Calculated properties

We ran PBEsol on BaLa2O2 (space group I4/mmm) and found that its V/N is 32.9 A^3/atom.
We ran r2SCAN+D3(BJ) on C8H9NSe (space group P-1, triclinic) (external pressure of 1.5 GPa) and found that its relative volume change is -10.71 %.
When UO2Br (space group Cmcm, orthorhombic) (+2.4% [100] uniaxial strain, lateral dimensions fixed) is calculated with r2SCAN+D3(BJ), the magnetic moment per atom is 0.25 μB/atom.
We ran r2SCAN on Nb3Cu4 intermetallic (space group I4/mmm, tetragonal) and found that its enthalpy of formation is 0.16 eV/atom.
We ran HSE06 on RbCuWO4 (rubidium copper tungsten oxide) (space group I-4, tetragonal) (+3% biaxial (001) strain at constant perpendicular cell length) and found that its average nearest-neighbor distance is 2.020 Å, its distance from rubidium to the closest atom in its first coordination shell is 3.150 Å and its longest Rb–neighbour distance in the first coordination sphere is 3.250 Å.
When C10H8BrSb3O2 (space group P21/m, monoclinic) is calculated with HSE06+D3(BJ) (remark: doubtful: it includes the strain energy of another functional's geometry), the enthalpy of formation is 0.25 eV/atom.
When InB5N3P3 (space group Cm, monoclinic) is calculated with HSE06, the calculated bandgap is 0.00 eV.
We ran mBEEF on RuNi3Al4 intermetallic (space group P4/mmm, tetragonal) and found that its enthalpy of formation is -0.82 eV/atom.
We ran PET-MAD-S 1.6+D3(BJ) (machine-learned potential) on SnS2 (tin disulfide) (space group R-3m, rhombohedral) (biaxially strained by +0.5% in the (10-10) plane) and found that its strain energy per atom is 0.305 meV/atom and its mean biaxial stress (tension positive) is 0.409 GPa.
When T1-phase sodium niobate is calculated with HSE06, the calculated direct gap E_g,dir is 3.089 eV. In experiments on NaNbO3 (Pbcm), the smallest direct gap is 4.45 eV (295 K, spectroscopic ellipsometry).
We ran LDA on BAlN2 (space group Pca21, orthorhombic) and found that its calculated bandgap is 4.52 eV.
When SrPbLa2CoTe2O12 (space group R3, rhombohedral) is calculated with MACE-MPA-0 (machine-learned potential), the lowest optical-branch frequency at the BZ center (negative for an imaginary mode) is 56.04 cm-1.
We ran GFN1-xTB (tight binding) on Pb3CdSe4 (lead cadmium selenide) (space group R-3m, rhombohedral) and found that its VRH shear modulus G is 25.24 GPa, its VRH Young's modulus is 67.92 GPa, its elastic stiffness constant C11 is 107.4 GPa, its elastic stiffness constant C12 is 52.49 GPa, its elastic stiffness constant C13 is 61.36 GPa and its elastic stiffness constant C33 is 95.51 GPa.
We ran PBEsol on TaFePt2 intermetallic (space group I4/mmm, tetragonal) (spiral magnetic structure, 120° turn angle) and found that its density of states N(E) averaged over approximately E_F ± 0.4 eV is 0.732 states/eV per atom, its maximum site-projected spin moment is 2.194 Bohr magnetons and its ΔE vs. the FM-start solution is 105.6 meV per Fe atom.
When C4H12Br4FeP (space group F-43m, cubic) (biaxially strained by +1% in the (001) plane) is calculated with DSH, the magnetic moment per atom is 0.23 μB/atom.
We ran PET-OMat-S (machine-learned potential) on Ag2HgGeSe4 (space group Pmn21) and found that its V/N is 27.5 A^3/atom.
When NbIrSi (niobium iridium silicide) (space group P-62m, hexagonal) (in the unit cell of MoIrSi) is calculated with PBEsol, the average nearest-neighbor distance is 2.435 Å and the mean distance d_avg of the 15 nearest atoms from the Nb site is 2.899 Å.
We ran WC on Ga4N2PSb (space group Amm2, orthorhombic) and found that its density of states N(E) averaged over approximately E_F ± 0.2 eV is 0.163 states/eV per atom.
When Li2MoSe4 (lithium molybdenum selenide) (space group Fd-3m, cubic) is calculated with B3PW91, the calculated bandgap is 1.46 eV.
When Sc2MnCuC (scandium manganese copper carbide) (space group P4/mmm, tetragonal) is calculated with PBEsol (remark: not the ground state; doubtful), the magneto-crystalline anisotropy energy per atom (positive values indicate an easy axis) is -0.057 meV/atom.
We ran SevenNet-0 (machine-learned potential) on Ru2CuAl4 intermetallic (space group R-3m, rhombohedral) and found that its incompressibility is 152 GPa.
We ran r2SCAN on Mg2BiI (magnesium bismuth iodide) (space group P4/mmm, tetragonal) and found that its enthalpy of formation is -0.51 eV/atom.
When Ca2LaAg2Al7 (space group R-3m) is calculated with rVV10 (remark: doubtful: it includes the strain energy of another functional's geometry), the enthalpy of formation is -0.36 eV/atom.
We ran rVV10 on C14H12N2Se4 (space group P-1) and found that its enthalpy of formation is 0.02 eV/atom.